* cubic ScF3: r2SCAN+D3(BJ) calculated electronic band gap 7.0 eV
* Mo2B in #162: HISS calculated electronic band gap 0.0 eV; vs observed: Mo2B (I4/mcm): band gap 0 eV (a metal, no gap)